Calculated properties

compound, symmetry, case, method, cell volume per atom [Å³/atom], lab value
BAl₃N₄, "C2/m, monoclinic", -, DFT-PBEsol, 9, -
Ta₄NbN₅, "P-6m2, hexagonal", -, DFT-PBEsol, 11, -
AlB2-type zirconium diboride, "P6/mmm, hexagonal", -, PW91, 10, volume = 10.18 Å³/atom (diffraction)
In4GaPAs4, R3m, -2.4% uniaxial strain along [0001], PET-OMat-S (machine-learned potential), 27, -